Q: What does PET-OMat-S (machine-learned potential) give for MnO (Cm) (remark: doubtful)?
A: The V/N is 14 Å3/atom.
Experimentally, MnO (Fm-3m) has a volume of 10.97 Å³/atom (diffraction).

Task: estimate the r2SCAN meta-GGA result for ordered RhAl₁.₅In₁.₅ (Pmc2₁) (under 6 GPa pressure).
Answer: D(E) averaged from about 0.4 eV below to about 0.4 eV above EF 0.326 states/eV per atom